DFT results

| formula | symmetry | system | observed | theory | result |
|---|---|---|---|---|---|
| γ-Ni | - | - | volume 10.94 Å³/atom (diffraction) | PBEsol | volume 10.4 Å³ per atom |
| F₃Hg₃N | Pm-3m | - | - | r2SCAN | calculated band gap 0.00 eV |
| GaB5N5P | P3m1 | - | - | rVV10 | density of states within about 0.4 eV of the Fermi level 0.142 states/eV per atom |
| CMoNZr | P4/mmm | - | - | PBEsol | density 8.016 g/cm³; mean distance to the nearest neighbour 2.205 Å; lattice constant a 3.118 Å; lattice constant c 4.542 Å; mean distance from the Mo site to its 6 nearest neighbours 2.227 Å |
| GePt₃Si₃Zr | Pm | biaxially strained by +2% in the (001) plane, cell otherwise fixed | - | PBE | density of states within about 0.2 eV of the Fermi level 0.442 states/eV per atom |
| corundum-type In2O3 | R-3c | +1.5% shear strain between [1-100] and [0001] | unstrained In2O3 (Ia-3): electron mass 0.3 m_e (density-of-states) | PBEsol | mean electron effective mass 0.15 electron masses |
| Ge₂Se₈SnZr | Pmm2 | pressure: 2 GPa | - | LDA | density of states within about 0.4 eV of the Fermi level 0.463 states/eV per atom |
| MnFePd3Co3 | P2/m | - | - | MACE-MPA-0 (machine-learned potential) | shear modulus (Hill average) 73.36 GPa; Young's modulus (Hill average) 191.6 GPa; Poisson's ratio (Hill average) 0.306; longitudinal speed of sound in a polycrystal 5.265 km/s; transverse speed of sound in a polycrystal 2.785 km/s; elastic Debye temperature 391.0 K |